Calculations on Na₂LaAuO₃ [P4/mmm] with r2SCAN yield an atomic volume of 15.6 Å3/atom.
Calculations on ice XI (water) with PBE yield an atomic volume of 10.2 Å3/atom. Experimentally, H2O (Cmc21) has a volume of 10.72 Å³/atom (diffraction).
With PBE, we obtain for Li₂BeCl₄ [Ama2] an atomic volume of 21.6 Å3/atom.
With r2SCAN, we obtain for Na3ReN3 [Cmcm] a formation energy per atom of -0.39 eV atom⁻¹.
Calculations on LiYSiO₄ [P2₁/c] with r2SCAN yield a theoretical lowest direct bandgap of 5.87 eV.
With HSE06, we obtain for Cu3AsS4 [Pmn21] a theoretical energy band gap of 0.93 eV. When Cu3AsS4 (Pmn21) is measured, the band gap is 1.24 eV.
With r²SCAN+U, we obtain for tavorite lithium iron hydroxyphosphate a formation energy per atom of -2.14 eV atom⁻¹.
With HSE06, we obtain for LiBaYSe₃ [P2₁/m] a theoretical energy band gap of 2.20 eV.